First-principles data

indium monoiodide (InI) [Cmcm] by r²SCAN+rVV10 -> cell volume per atom 36.0 A^3/atom [experimental value: volume = 37.35 Å³/atom (diffraction)]
CaSc2O4 [Pnma] by PBEsol ΔSCF, scaled to measurement -> estimated E_abs (Ce³⁺, lowest 4f→5d) 2.54 eV
pyrochlore iridate Y2Ir2O7 by r²SCAN+rVV10 -> cell volume per atom 11.8 A^3/atom
Li2Ta3N5 [C2/m] by r2SCAN -> incompressibility 250 GPa